Simulation summary

Calculations on wulfenite (PbMoO₄) (I4₁/a, No. 88) with vdW-DF-cx yield a calculated direct band gap of 2.73 eV.
With HSEsol, we obtain for alpha-MnS (Fm3̄m, No. 225) (remark: in its own antiferromagnetic order) a total magnetic moment per atom of 0.00 μB per atom.
Calculations on PbCu₂O₂ (C2/c, No. 15) (at the r²SCAN equilibrium geometry) with HSE06 yield a calculated energy gap of 1.58 eV. Experiment gives PbCu2O2 (C2/c) a band gap of 1.7 eV (powder, optical measurement).
Calculations on double perovskite Ba₂EuSbO₆ with r2SCAN0 yield a cell parameter a of 8.463 Å. In experiments on Ba2EuSbO6 (Fm-3m), a = 8.489 Å.